Computed values

At the PET-OMAD-S+D3(BJ) (machine-learned potential) level, In2STeSe [Cc, no. 9] shows a mean atomic volume of 27.8 Å³/atom.

According to optB86b-vdW, MgHfPtZn [F-43m, no. 216] has a formation enthalpy of -0.65 eV/atom.

At the MS2 level, WMoRhRu [Pmmm, no. 47] shows an electronic density of states near the Fermi level (within about 0.2 eV) of 0.750 states/eV per atom and a Fermi-surface average of v_F of 5.921 10⁵ m/s.

According to rigid-ion Morse (force field), alpha-SrSiO3 [C2/c, no. 15] ((001)-plane biaxial strain: +1.2%) has a mean atomic volume of 15.5 Å³/atom. In the lab, unstrained SrSiO3 (C2/c) shows a volume of 14.87 Å³/atom (293 K, diffraction).

According to PBEsol, Cr6PdPtN2 [Fm-3m, no. 225] has a mean atomic volume of 10.9 Å³/atom.

According to mBEEF, Ca2AgAuP2 [C2/m, no. 12] has an electronic density of states near the Fermi level (within about 0.4 eV) of 0.082 states/eV per atom.

At the PBEsol level, L12 Pd3Sn [Pm-3m] (+3% biaxial strain in the (110) plane) shows a mean atomic volume of 16.3 Å³/atom. When unstrained Pd3Sn (Pm-3m) is measured, the volume is 15.61 Å³/atom (diffraction).

At the PBEsol level, Sn2CAs4 [Aea2] shows a formation enthalpy of 0.49 eV/atom.

At the PET-MAD-S 1.6+D3(BJ) (machine-learned potential) level, MgHgGe2P4 [I-4, no. 82] shows a mean atomic volume of 21.9 Å³/atom.

According to r2SCAN+rVV10, WF5 [C2/c, no. 15] (+2.4% (001) biaxial strain, out-of-plane dimension fixed) has a ⟨d_NN⟩ of 1.879 Å, a distance from tungsten to the closest atom in its first coordination shell of 1.858 Å and a longest W–neighbour distance in the first coordination sphere of 1.981 Å.

According to vdW-DF2, AcAg2BSe2S2 [C2, no. 5] has a formation enthalpy of -0.86 eV/atom.

At the r2SCAN level, Ge3C [C2/m, no. 12] shows a C-site bond length averaged over the 4 nearest neighbours of 2.049 Å.